Calculated properties

LiAgTe (space group P-6m2, hexagonal) by PET-OMAD-S (machine-learned potential) => volume per atom 24.9 Å³ per atom
CuAuZnGeSe<sub>4</sub> (space group I-4, tetragonal) by PET-MAD-S 1.6 (machine-learned potential) => volume per atom 23.1 Å³ per atom
AlGa3P2Bi2 (space group C2) by r²SCAN => volume per atom 25.4 Å³ per atom
MgScZr (space group P3m1, trigonal) by PBEsol+SOC => volume per atom 22.8 Å³ per atom
In2O3 (space group R3m) by PET-OMat-S (machine-learned potential) => volume per atom 14.0 Å³ per atom; vs lab value: In2O3 (R-3c): volume 12.61 Å³/atom (diffraction)
Be<sub>4</sub>CdTe<sub>5</sub> (space group I-4m2, tetragonal), +0.8% uniaxial deformation along [001] by GFN1-xTB (tight binding) => volume per atom 23.7 Å³ per atom
Ni<sub>2</sub>PdSn (space group P4/mmm, tetragonal) by PET-OMAD-S (machine-learned potential) => volume per atom 13.6 Å³ per atom
AgSn<sub>2</sub> (space group Pnnm, orthorhombic) by PBEsol => volume per atom 24.8 Å³ per atom